MnFePt6 in P4/mmm, +3% biaxial strain in the (001) plane, other dimensions held | PBE | density of states within about 0.2 eV of the Fermi level: 0.864 states/eV per atom | spin polarisation near the Fermi level: 3.10 % | largest spin moment on one atom: 3.919 μB | energy relative to the unstrained cell: 36.35 meV/atom | mean in-plane stress, positive in tension: 12.01 GPa
Ca2AlTaO6 in No. 123, lattice fixed to that of Pb2AlTaO6 | PBE (remark: without LO-TO splitting) | highest zone-center phonon frequency: 732 cm-1
Pb3MgSe4 in R-3m | PBE | mean electron effective mass: 0.23 m_e
AgBaBi in No. 187 | PBEsol | volume: 32.7 Å³/atom; vs experiment: AgBaBi (P63/mmc): volume 32.17 Å³/atom (293 K, diffraction)
CuSnO2 in No. 74, biaxially strained by -1% in the (100) plane | PET-OMat-S (machine-learned potential) | volume: 18.2 Å³/atom
Ge2V2Te5 in No. 164 | rVV10 | density: 6.007 g/cm³ | mean distance to the nearest neighbour: 2.867 Å | lattice constant a: 4.124 Å | lattice constant c: 16.61 Å | mean distance from the V site to its 6 nearest neighbours: 2.840 Å
TiCrWN3 in No. 156, at a pressure of 6 GPa | PBEsol | density of states within about 0.2 eV of the Fermi level: 0.407 states/eV per atom | spin polarisation near the Fermi level: -21.10 % | largest spin moment on one atom: 2.011 μB
KLaHf2O6 in No. 25 | r2SCAN | mean electron effective mass: 0.67 m_e
NbZr3O8 in No. 25 | SevenNet-l3i5 (machine-learned potential) | lowest optical phonon at the zone centre (negative if imaginary): 69.97 cm⁻¹
Ta2MoN3 in No. 187, at a pressure of 4 GPa | r2SCAN (remark: doubtful: the average over energy may be far from the value at the Fermi level itself, and can even change the other way) | density of states within about 0.2 eV of the Fermi level: 0.377 states/eV per atom
GaAlNP in Pmm2, +0.5% uniaxial strain along [100] | LDA | computed band gap: 0.00 eV
Ba2InCrO5 in No. 46 | PBE+U | volume: 16.7 Å³/atom
CoTa2 in No. 225, lattice fixed to that of CoCu2 | PBE | density of states within about 0.2 eV of the Fermi level: 1.201 states/eV per atom | mean Fermi velocity: 3.842 10⁵ m/s | largest spin moment on one atom: 0.000 μB
BAlN2 in No. 115 | r2SCAN | computed band gap: 3.61 eV
ordered Si0.5Ge0.5 in No. 194 | PBEsol | volume: 17.6 Å³/atom
TaMoSe3Te in P3m1 | PBE+D3(BJ) | density of states within about 0.2 eV of the Fermi level: 0.640 states/eV per atom
Ag3Cu3Sn2 in No. 6, biaxially strained by +1.5% in the (001) plane | PBEsol | lattice constant a: 4.912 Å | lattice constant b: 4.506 Å | lattice constant c: 5.839 Å | density: 9.661 g/cm³ | mean distance to the nearest neighbour: 2.691 Å | shortest distance from Sn to its first shell of neighbours: 2.693 Å
Sn2ZrTiO6 in No. 160 | PBE0 | computed smallest direct gap: 4.049 eV
K2NaCl3 in P-3m1, +1.5% biaxial strain in the (0001) plane | MACE-MPA-0 (machine-learned potential) | energy relative to the unstrained cell: 1.126 meV/atom | mean in-plane stress, positive in tension: 0.407 GPa
NbSnS4, nanosheet, uniaxially strained in-plane by +1.5%, normal to a shortest lattice vector | PBEsol | lattice constant a: 3.483 Å | lattice constant b: 6.500 Å | mean distance to the nearest neighbour: 2.487 Å | height between the outermost atoms: 2.862 Å | shortest distance from S to its first shell of neighbours: 2.467 Å | longest distance from S to its first shell of neighbours: 2.641 Å
LiCS2 in No. 14 | LAK (remark: doubtful: it includes the strain energy of another functional's geometry) | formation energy: -0.43 eV/atom
Cu2MgSiO4 in P-3m1 | PBE | lattice constant a: 2.950 Å | lattice constant c: 11.67 Å | density: 4.598 g/cm³ | mean distance to the nearest neighbour: 1.858 Å
δ-HfN | PBEsol+SOC | density of states within about 0.2 eV of the Fermi level: 0.297 states/eV per atom | mean Fermi velocity: 10.87 10⁵ m/s
La3Tl in No. 221, biaxially strained by +2.4% in the (001) plane | r2SCAN | volume: 33.2 Å³/atom; vs experiment: unstrained La3Tl (Pm-3m): volume 33.75 Å³/atom (diffraction)